DFT results

- Ca2MgSnN (P4/mmm): HSE06 calculated E_g 0.00 eV
- MgZnS2 (#115): mBJ calculated direct gap E_g,dir 4.233 eV
- GeSi4C (#8): WC D(E) averaged from about 0.4 eV below to about 0.4 eV above E_F 0.131 states/eV per atom
- Ge4C (R3m), +3% biaxial strain in the (0001) plane: r2SCAN unit cell dimension a 3.832 Å, unit-cell edge length c 45.63 Å, ρ 5.193 g/cm3, avg. NN distance r_NN 2.210 Å, distance from germanium to the closest atom in its first coordination shell 1.985 Å, distance from Ge to its farthest first-shell neighbor 2.454 Å
- quartz-type aluminum orthoarsenate, biaxially strained by +1.5% in the (0001) plane: PBEsol cell volume per atom 14.2 Å3/atom; vs measured: unstrained AlAsO4 (P3121): volume = 13.63 Å³/atom (293 K, diffraction)
- Pt3Cd2Cu (P-3m1), on the lattice of Pt3Ag2Cu: r2SCAN D(E) averaged from about 0.2 eV below to about 0.2 eV above E_F 0.481 states/eV per atom
- HfVNi2Ge4 (#99): PET-OMat-S (machine-learned potential) formation energy from the elements -0.35 eV per atom
- CaV2O6 (C2/m): HSE06+BSE binding energy E_bind of the lowest momentum-direct exciton 1.923 eV, excitation energy of the lowest-lying bright excitonic state 2.591 eV
- Be2STe (#122), biaxially strained by +2.4% in the (001) plane: GAM cell volume per atom 19.4 Å3/atom
- Ag2ZnSiS2Se2 (#5): evGW@r²SCAN calculated E_g 2.12 eV
- Ga3PAs2 (Imm2): HSE06 calculated E_g 1.82 eV
- In2Al3P4As (#44): MVS hole eff. mass (directional harmonic avg.) 0.437 mₑ
- Ti2AgGa (#225): rMS-RPBEl cell volume per atom 16.5 Å3/atom
- Ag2GaBO4 (#82), +1.5% biaxial strain parallel to (001), zero out-of-plane strain: HSE06 (remark: without LO-TO splitting) highest-frequency Γ mode without LO–TO splitting 866 cm-1
- TiTaWAl (#47): HSE06 calculated E_g 0.00 eV
- ZnSnSbBi (R3m): PBEsol formation energy from the elements 0.08 eV per atom
- Sc3AuGa2 (P4/mmm): PET-OMat-S (machine-learned potential) softest optical mode frequency at q = 0 (negative if unstable) 67.87 cm-1
- CaMg2Sb2 (P-3m1), +0.5% uniaxial strain along [11-20]: revPBE0 calculated E_g 1.96 eV
- Co3Cd2B2 (#65): r2SCAN softest optical mode frequency at q = 0 (negative if unstable) 77.00 cm-1
- AgHg2GaS4 (#121): HSE06 softest optical mode frequency at q = 0 (negative if unstable) 30.49 cm-1
- MgZn2In2O6 (#160): PBEsol (remark: without LO-TO splitting) highest-frequency Γ mode without LO–TO splitting 688 cm-1
- LiZrSe2 (#164): optB88-vdW cell volume per atom 20.2 Å3/atom
- chalcopyrite magnesium germanium diarsenide: HSE06 cell volume per atom 24.6 Å3/atom
- KNaZnTe2 (#119): PET-OMat-S (machine-learned potential) softest optical mode frequency at q = 0 (negative if unstable) 45.59 cm-1
- Al8CoPtNi2 (#12): LDA cell volume per atom 13.3 Å3/atom
- Mg4Pt3AuGa2 (#5): r2SCAN D(E) averaged from about 0.4 eV below to about 0.4 eV above E_F 0.298 states/eV per atom
- NiAs-type IrSn, +1.5% biaxial strain parallel to (11-20), zero out-of-plane strain: optB88-vdW D(E) averaged from about 0.2 eV below to about 0.2 eV above E_F 0.404 states/eV per atom, ⟨v_F⟩ 7.508 10⁵ m/s, strain energy 9.425 meV/atom, direction-averaged in-plane stress σ_ip (positive for tension) 4.925 GPa
- CdHgTe2 (#25): r2SCAN cell volume per atom 35.4 Å3/atom
- CuInGeS4 (I-4): HSE06 calculated E_g 2.41 eV
- In6NP4As (#156), pressurized to 2 GPa: r²SCAN50 calculated E_g 2.00 eV
- AlBP2 (#31), uniaxial strain ∥ [100]: +2.25%, transverse dimensions constant: HSE06 calculated direct gap E_g,dir 1.362 eV
- sodium tetrafluoroaurate(III) (#140): HSE03 calculated E_g 3.95 eV